DFT results

We ran PBEsol on GeMn3Ta2 [#166] (FM configuration) and found that its length of lattice vector a is 4.821 Å, its c-axis length is 11.89 Å, its calculated density is 12.48 g/cm³ and its average nearest-neighbor distance ⟨d_NN⟩ is 2.548 Å.

We ran r2SCAN on CaPb3Ge2O8 [C2] and found that its electron band mass is 1.28 mₑ.

We ran HSE06 on MoSe6V2 [#187] and found that its calculated band-gap energy is 0.40 eV.

When Br2Cl4CsIrRb [#119] ((001)-plane biaxial strain: +2.4%) is calculated with optB88-vdW (remark: doubtful: the smearing may have much effect on the result), the total magnetic moment per atom is 0.00 μB per atom.

When Sc4Ta2O11 [P-1] is calculated with PBEsol (remark: doubtful), the directionally averaged hole effective mass (harmonic mean) is 1.872 mₑ.

We ran PET-MAD-S 1.6+D3(BJ) (machine-learned potential) on Se10Sn2TiZr2 [#156] and found that its formation energy is -1.05 eV atom⁻¹.

When GeHf2O8Si [#10] is calculated with MACE-MPA-0 (machine-learned potential), the K_0 is 209 GPa.

We ran HISS on HfSi4WZr2 [#25] (remark: without LO-TO splitting) and found that its highest-frequency Γ mode without LO–TO splitting is 413 cm-1.

We ran BLYP on Cd3SSe6Zn4 [#8] and found that its calculated minimum direct band gap is 0.962 eV.

When ScPb2NbO6 [P4/mmm] is calculated with r2SCAN, the calculated density is 7.982 g/cm³, the average nearest-neighbor distance ⟨d_NN⟩ is 2.145 Å, the length of lattice vector a is 4.062 Å, the c-axis length is 8.171 Å and the ⟨d_NN⟩ (Nb site, 6-fold coordination) is 2.005 Å.

When tribarium silicate [#140] is calculated with PBEsol, the cell volume per atom is 16.5 Å^3/atom. Experiment gives it a volume of 16.62 Å³/atom (diffraction).

When delafossite AgLuO2 is calculated with TM, the calculated band-gap energy is 2.10 eV.

When C5Ta4W [#160] is calculated with PBEsol, the cell volume per atom is 12.9 Å^3/atom.

We ran revPBE0 on zincblende magnesium telluride (-3% uniaxial deformation along [111]) and found that its calculated minimum direct band gap is 3.916 eV and its median of the optical transition energies is 6.545 eV. As measured, unstrained MgTe (F-43m) has a band gap of 3.6 eV.

When VBSbO [P4/nmm] is calculated with PBEsol, the N(E) within ~0.2 eV of E_F is 0.574 states/eV per atom, the electron spin polarization in an energy window around E_F is 48.77 % and the largest atomic spin magnetic moment is 2.168 μ_B.

When O8PbSn3 [#6] ((001)-plane biaxial strain: +1%) is calculated with LDA, the calculated minimum direct band gap is 0.583 eV.

We ran HSE06 on AlO4W [#12] ((100)-plane biaxial strain: +1%) and found that its cell volume per atom is 10.0 Å^3/atom. Measurements on unstrained AlO4W (C2/m) find a volume of 9.78 Å³/atom (diffraction).

When Al3Co6Hf2Mo [#123] (in the Ti2MoCo6Al3 lattice) is calculated with PBEsol+DMFT, the calculated band-gap energy is 0.00 eV.

When CaCu4In2Sn [#166] is calculated with PBEsol, the elastic stiffness coefficient c33 is 61.36 GPa, the elastic stiffness coefficient c44 is 4.76 GPa, the ν_H is 0.406, the longitudinal acoustic velocity (polycrystalline average) is 3.240 km s⁻¹, the S-wave velocity of the polycrystalline material is 1.290 km s⁻¹ and the θ_D^el is 163.3 K.

We ran r2SCAN on CoInSn [#99] (at a pressure of 4 GPa) and found that its calculated band-gap energy is 0.00 eV.

When C12H9NOS2 [#14] (at a pressure of 1 GPa) is calculated with r2SCAN+D3(BJ), the calculated minimum direct band gap is 2.716 eV.

We ran r2SCAN on CoLu [#63] and found that its length of lattice vector a is 3.971 Å, its length of lattice vector b is 9.858 Å, its c-axis length is 3.768 Å, its calculated density is 10.53 g/cm³, its average nearest-neighbor distance ⟨d_NN⟩ is 2.507 Å and its shortest interatomic distance involving Co is 2.195 Å.

When AlGa2Ni3 [#123] (at a pressure of 2.5 GPa) is calculated with r2SCAN, the length of lattice vector a is 2.868 Å, the c-axis length is 8.531 Å, the calculated density is 8.106 g/cm³, the average nearest-neighbor distance ⟨d_NN⟩ is 2.474 Å and the ⟨d_NN⟩ (Ga site, 8-fold coordination) is 2.480 Å.

When tetragonal cesium tin bromide is calculated with r2SCAN, the cell volume per atom is 39.3 Å^3/atom.